Simulation summary

According to PBEsol+DMFT, Co2Pt (P-3m1) has a largest long-lived d-shell local moment in the paramagnetic state of 0.991 Bohr magnetons, a max. d-shell μ_inst of 1.696 Bohr magnetons and a mass enhancement m*/m of 2.429. According to DFT (LDA), TaWCo₃Cu (R3m, No. 160) has a DOS near EF (about ±0.2 eV) of 1.330 states/eV per atom and a max. atomic spin moment ms of 0.000 Bohr magnetons. At the r²SCAN+D3(BJ) level, MgGeO₃ (P2₁/m, No. 11) (under 4 GPa) shows an average volume per atom of 11.2 A^3/atom. Measurements on MgGeO3 (C2/c) at ambient pressure find a volume of 10.88 Å³/atom (293 K, diffraction). According to TPSSh, AgCd₂AlTe₄ (I4̄2m, No. 121) has a theoretical lowest direct bandgap of 1.642 eV.